Simulation summary

DD-PBE0+SOC run on YWN3 (R3c), -2% uniaxial strain along [11-20] finished: computed E_g = 1.9 eV
LDA run on H2HgF4 (C2/m), at p = 1.5 GPa finished: computed E_g = 2.2 eV
LDA run on Si2CGe (Fmm2), -2.4% strain along [001], no Poisson relaxation finished: computed E_g = 0.0 eV
PBE0-1/3 run on ordered Hf0.75Zr0.25Se2 (P-3m1), at p = 1 GPa finished: computed E_g = 2.0 eV
revM11 run on La2NbAsO8 (I-4m2), under biaxial strain of -1% in the (100) plane finished: computed E_g = 11.7 eV
HSE06 run on SrH4O2BrCl (Cm) finished: computed E_g = 6.1 eV
PBEsol run on ordered Ta0.5Nb0.5As0.5P0.5 (Pc) finished: computed E_g = 0.0 eV
HSE06 run on La4Ti3O12 (R-3), (11-20)-plane biaxial strain: +2.4%, cell clamped out of plane finished: computed E_g = 4.5 eV [experimental value: La4Ti3O12 (R-3): optical gap = 3.9 eV (at an unstated temperature, from a diffuse-reflectance Tauc plot, on a powder)]
HISS run on H2I3 (Fdd2) finished: computed E_g = 0.0 eV
OFR2 run on ordered Mg0.5Cd0.5O (C2/c) finished: computed E_g = 1.2 eV
HSE06 run on Co2ZnSn (Fm-3m), under biaxial strain of +2.4% in the (110) plane finished: computed E_g = 0.0 eV
DD-RSH-CAM+SOC run on ordered Mg0.6Zn0.4S0.4Se0.2Te0.4 (Cm) finished: computed E_g = 2.8 eV